Calculated properties

Within r2SCAN+rVV10, Cs2TeOF4 [Cmcm, no. 63] is found to have a volume of 21 Å³/atom. Experiment gives Cs2TeOF4 (Cmcm) a volume of 21.96 Å³/atom (diffraction).
MgZnTeSe [P3m1, no. 156] (temperature: 300) was studied in DFT (r2SCAN), where its lattice thermal conductivity along c at 300 K by the Boltzmann equation in r2SCAN equals 10.92 W/(m K).
Within DFT (r2SCAN), Tm3CrO6 [R-3, no. 148] (remark: 4f moments left out; the magnetic order is undecided) is found to have a magnetic moment of 0.3 μB/atom.
Sc2NiS [R-3m, no. 166] was studied in DFT (r2SCAN), where its formation energy equals -1.1 eV/atom.
Within hybrid DFT (HSE06), LiNb2O5 [P1, no. 1] is found to have a formation energy of -2.6 eV/atom.
CuHg2InSe4 [I-42m] (temperature: 300, grain: 20) was studied in r2SCAN+rVV10, where its share of the heat-carrying phonons' scattering that is by four-phonon collisions at 300 K by the Boltzmann equation in r2SCAN equals 41.3 % and its free path beyond which half of the heat is carried at 300 K by the Boltzmann equation in r2SCAN equals 7.8 nm.
Within DFT (r2SCAN), Nb2In4C5 [R-3m] is found to have a bulk modulus of 124 GPa.
The (111) surface of Mn5GeSi2 [Amm2] was studied in DFT (r2SCAN), where its surface energy equals 1.7 J/m2.
Dy3BiO4Cl4 [Amm2, no. 38] was studied in BSE on r2SCAN, where its linear dichroism of the O K edge equals 2.48 Mb and its depth of the O K edge's first peak under the conduction band by the Bethe-Salpeter equation equals 1.3 eV.
PbTi2O6 [Pbcn, no. 60] was studied in DFT (r2SCAN), where its electronic permittivity by r2SCAN equals 6.49.
Within DFT (PBEsol), hexagonal V2N is found to have a phonon-limited resistivity at 300 K along the best direction of 23.91 μΩ cm, a ratio of the highest to the lowest resistivity by direction of 1.42, a phonon-limited resistivity at 77 K by Ziman's formula of 2.51 μΩ cm, a rise of the phonon-limited resistivity with temperature at 300 K of 0.413 % per K, a Drude lifetime of the electrons at 300 K of 12.7 fs and a plasma energy in PBEsol of 3.59 eV.
HgCd4S5 [I-4, no. 82] was studied in DFT (r2SCAN), where its density equals 5.27 g/cm³, its energy above competing phases equals 10 meV/atom and its cohesive energy equals 2.64 eV/atom. Experimentally, HgCd4S5 (phase not stated) has a density of 5.492 g/cm³ (orthorhombic, X-ray density from lattice parameters).
HfZr [P-6m2, no. 187] was studied in DFT (r2SCAN), where its density equals 9.78 g/cm³, its energy above competing phases equals 31 meV/atom and its states at Fermi level equals 0.68 per eV per atom.
Within r2SCAN with the coupling to phonons, ScCu3Al2 [P63/mmc, no. 194] is found to have a Sommerfeld coefficient γ in r2SCAN, with any correction for spin-orbit coupling of 4.44 mJ/(mol K²).
Within Boltzmann equation in r2SCAN, Zn5TeSe4 [I-4, no. 82] (temperature: 300) is found to have a mean lattice thermal conductivity at 300 K by the Boltzmann equation in r2SCAN of 12.58 W/(m K), a lattice thermal conductivity in r2SCAN at 300 K in the worst direction of 12.1 W/(m K), a ratio of the best direction's lattice thermal conductivity to the worst's at 300 K by the Boltzmann equation in r2SCAN of 1.07, a mean width of the phonons, as a share of their frequency, at 300 K by the Boltzmann equation in r2SCAN of 0.95 % and a share of the lattice thermal conductivity that is tunnelling between modes at 300 K by the Boltzmann equation in r2SCAN of 1.39 %.
Within DFT (r2SCAN), the (010) face of LaAu2Al3 [C2/m, no. 12] is found to have a work function of 4.0 eV.